{"formula": "Zn4S3Se", "sg": "Pmc21", "xc": "CAM-B3LYP", "theoretical max. energy gap near E_F [eV]": 5.662, "theoretical energy gap between occupied and unoccupied states [eV]": 5.662}
{"formula": "NiO", "sg": "R-3m", "xc": "HSE", "theoretical max. energy gap near E_F [eV]": 4.508, "theoretical energy gap between occupied and unoccupied states [eV]": 4.508, "highest spin magnetic moment among all atomic sites [μB]": 1.700, "experiment": "band gap 3.86 eV (powder, diffuse reflectance), ordered moment 2 μB (rhombohedral, for Ni, neutron diffraction)"}
{"formula": "ScIn5N6", "sg": "P3m1, #156", "case": "neutral V_In defect (site 4 of 5), supercell size: 36 atoms", "xc": "r2SCAN0", "theoretical max. energy gap near E_F [eV]": 1.410, "theoretical energy gap between occupied and unoccupied states [eV]": 1.410, "total spin magnetic moment of the cell [μB]": 3, "highest spin magnetic moment among all atomic sites [μB]": 0.636}
{"formula": "CaGa4O7", "sg": "C2/c, #15", "case": "Mo_Ga defect (site 2 of 2), 1/16 substitution", "xc": "LC-ωPBE", "remark": "doubtful", "theoretical max. energy gap near E_F [eV]": 6.614}
{"formula": "KNa2YCl6", "sg": "R3, #146", "xc": "HSE", "theoretical max. energy gap near E_F [eV]": 6.843, "theoretical energy gap between occupied and unoccupied states [eV]": 6.843}
{"formula": "Y4Zr3O12", "sg": "P-1, #2", "case": "S_O defect (site 1 of 6), 1/24 substitution", "xc": "HSE", "theoretical max. energy gap near E_F [eV]": 4.997, "theoretical energy gap between occupied and unoccupied states [eV]": 4.997}
{"formula": "Na5CuO2S", "sg": "P4/mmm, #123", "case": "Ag_Cu defect, 1/4 substitution", "xc": "PBEsol+D3(BJ)", "theoretical max. energy gap near E_F [eV]": 1.536, "theoretical energy gap between occupied and unoccupied states [eV]": 1.536}
{"formula": "LiAgAl2Se4", "sg": "I-4", "case": "Sn substituting for Al (site 2 of 2), 1 in 8", "xc": "LAK", "theoretical max. energy gap near E_F [eV]": 1.236, "theoretical energy gap between occupied and unoccupied states [eV]": 0.299}
{"formula": "Pb4S3Se", "sg": "R-3m, #166", "case": "neutral Se_S defect (site 2 of 2), supercell size: 32 atoms", "xc": "DSH", "theoretical max. energy gap near E_F [eV]": 0.622, "theoretical energy gap between occupied and unoccupied states [eV]": 0.622}
{"formula": "ilmenite-type MgGeO3", "sg": "R-3, #148", "case": "Te_Mg defect, 1/8 substitution", "xc": "BLYP+D3(BJ)-ATM", "remark": "doubtful", "theoretical max. energy gap near E_F [eV]": 2.253, "experiment": "undoped MgGeO3 (Pbca): optical gap 5.68 eV (polycrystal, 295 K, diffuse reflectance)"}
{"formula": "In6GaAlN8", "sg": "Cm, #8", "case": "neutral V_In defect (site 4 of 6), supercell size: 32 atoms", "xc": "B3PW91", "theoretical max. energy gap near E_F [eV]": 1.331, "theoretical energy gap between occupied and unoccupied states [eV]": 1.331, "total spin magnetic moment of the cell [μB]": 3, "highest spin magnetic moment among all atomic sites [μB]": 0.584}
{"formula": "pyrite-type GeN2", "case": "Nb_Ge defect, 1/16 substitution", "xc": "HISS", "remark": "doubtful", "theoretical max. energy gap near E_F [eV]": 2.438}
{"formula": "MgCdZn4O6", "sg": "P3, #143", "case": "Ga_Zn defect (site 1 of 2), 1/12 substitution", "xc": "GGA-PBEsol", "theoretical max. energy gap near E_F [eV]": 0.783, "theoretical energy gap between occupied and unoccupied states [eV]": 0.000}
{"formula": "K2TiWN4", "sg": "I-4", "case": "neutral Ti-on-K antisite (site 1 of 2), 40-atom cell", "xc": "vdW-DF2", "theoretical max. energy gap near E_F [eV]": 1.520, "theoretical energy gap between occupied and unoccupied states [eV]": 0.000}
{"formula": "Ga8PAs7", "sg": "I-42m, #121", "case": "Ge_Ga defect (next to 3 As and 1 P), 1/16 substitution", "xc": "MS-PBEl", "theoretical max. energy gap near E_F [eV]": 0.496, "theoretical energy gap between occupied and unoccupied states [eV]": 0.000}
{"formula": "CdZnSSe", "sg": "Pmm2, #25", "xc": "HISS", "theoretical max. energy gap near E_F [eV]": 2.483, "theoretical energy gap between occupied and unoccupied states [eV]": 2.483, "experiment": "Cd0.5Zn0.5S0.5Se0.5 (wurtzite, P63mc): band gap 2.45 eV (film, 300 K, optical transmission)"}